Calculated properties

Within HSE, ordered BeS0.2Te0.8 (space group No. 160) (biaxial ε∥ = +1%, (10-10) plane) is found to have a lowest optical phonon at the zone centre (negative if imaginary) of 50.17 cm⁻¹.
Within r²SCAN, Al3P2As (space group No. 44) is found to have a lattice constant a of 3.917 Å, a lattice constant b of 11.75 Å, a lattice constant c of 5.538 Å, a density of 2.838 g/cm³, a mean distance to the nearest neighbour of 2.382 Å and a shortest distance from Al to its first shell of neighbours of 2.371 Å.
Pd2In3 (space group No. 164) (biaxial ε∥ = -1.6%, (0001) plane) was studied in r²SCAN, where its volume equals 19.6 Å³ per atom.
Within GGA-PBEsol, TiWCu (space group No. 107) (in the TiWAl lattice) is found to have a calculated band gap of 0.00 eV.
MgTi2Pd3 (space group No. 123) was studied in HSE, where its calculated band gap equals 0.00 eV.
TlRhF6 (space group R-3) was studied in PET-MAD-S 1.6+D3(BJ) (machine-learned potential), where its formation energy equals -1.92 eV per atom.
Within BEEF-vdW, ZrAgGa (space group No. 12) is found to have a volume of 19.1 Å³ per atom.
SrCuAgSiSSe3 (space group No. 1) (in the SrCuAgGeSSe3 lattice) was studied in GGA-PBEsol, where its lowest optical phonon at the zone centre (negative if imaginary) equals 24.28 cm⁻¹.
Within rVV10, In4Al2PSb5 (space group P3m1) is found to have a formation energy of -0.08 eV per atom.
Cs2NaGaF6 (space group No. 225) was studied in SevenNet-0 (machine-learned potential) (remark: without LO-TO splitting), where its highest zone-center phonon equals 455 cm⁻¹.
Within HSE, FrCs3Br4Cl4 (space group No. 38) is found to have a formation energy of -1.44 eV per atom.
Within PET-OMat-S (machine-learned potential), Na3Sr3AsSb2 (space group No. 189) (pressurized to 4.5 GPa) is found to have a volume of 27.5 Å³ per atom.
Ca2AuAl7 (space group P-4m2) was studied in GGA-PBEsol, where its phonon-limited resistivity at 300 K equals 14.6 μΩ cm.
Within AM05, In3Al3NP5 (space group P3m1) (remark: doubtful: it includes the strain energy of another functional's geometry) is found to have a formation energy of -0.25 eV per atom.
Within PET-MAD-S 1.6+D3(BJ) (machine-learned potential), 1:2 ordered perovskite barium calcium tantalate is found to have a volume of 14.6 Å³ per atom.
Within r²SCAN, RbCdF2Br (space group No. 99) is found to have a static dielectric constant of 5.1.
Within PET-MAD-S 1.6 (machine-learned potential), NaScOsH6 (space group No. 216) is found to have a volume of 8.7 Å³ per atom.
BeZn2Te3 (space group Imm2) was studied in GGA-PBEsol, where its lowest optical phonon at the zone centre (negative if imaginary) equals 52.86 cm⁻¹, its mean electronic relative permittivity equals 8.500 and its long-wavelength refractive index (mean over directions) equals 2.915.
Within GGA-PBEsol, YO2 (space group No. 12) is found to have a calculated smallest direct gap of 3.849 eV.
Within HSE06+D3(BJ), ZrTiHfS6 (space group Cm) is found to have a volume of 20.2 Å³ per atom.
Within HSE06+D3, Mg2Al2S3Te2 (space group P-3m1) (remark: without LO-TO splitting) is found to have a highest zone-center phonon of 576 cm⁻¹.
Within r²SCAN, ordered Si0.5Ge0.5 (space group No. 95) (uniaxially strained by +1.2% along [001]) is found to have a volume of 21.5 Å³ per atom.
Ga2AlP2Sb (space group No. 119) was studied in TM, where its hole mass (harmonic mean over directions) equals 0.204 m_e.
Within r²SCAN, SrMo2Si2C (space group No. 123) is found to have a phonon-limited resistivity at 300 K of 39.9 μΩ cm.
ZnNi2In (space group No. 123) was studied in HSE, where its density of states within about 0.2 eV of the Fermi level equals 0.451 states/eV per atom, its mean Fermi velocity equals 6.033 10⁵ m/s, its shear modulus (Hill average) equals 35.40 GPa, its Young's modulus (Hill average) equals 97.88 GPa, its Poisson's ratio (Hill average) equals 0.382 and its longitudinal speed of sound in a polycrystal equals 4.517 km/s.
In experiments on unstrained TiO2 (anatase, I41/amd), the smallest direct gap is 3.5 eV. Within GGA-PBEsol, anatase TiO2 (space group I41/amd) (+0.5% uniaxial strain along [110]) is found to have a calculated smallest direct gap of 2.420 eV.
WRhO4 (space group Cmmm) was studied in r²SCAN, where its bulk modulus equals 257 GPa.
Measurements on CdBiO2Cl (P21/m) find a volume of 18.65 Å³/atom (293 K, diffraction). Within SevenNet-0+D3(BJ) (machine-learned potential), CdBiO2Cl (space group No. 11) is found to have a volume of 19.1 Å³ per atom.
ZrVW2 (space group No. 123) was studied in HSE12, where its density of states within about 0.2 eV of the Fermi level equals 0.894 states/eV per atom and its mean Fermi velocity equals 5.209 10⁵ m/s.
CaZnGa3 (space group I-4m2) was studied in DFT-LDA, where its volume equals 18.1 Å³ per atom.
Within r²SCAN, ordered AlP0.4As0.6 (space group No. 119) (biaxial ε∥ = -1%, (110) plane) is found to have an energy relative to the unstrained cell of 1.774 meV/atom and a mean in-plane stress, positive in tension of -1.311 GPa.
TaNb5N3 (space group No. 8) was studied in GGA-PBEsol (remark: without LO-TO splitting), where its highest zone-center phonon equals 611 cm⁻¹.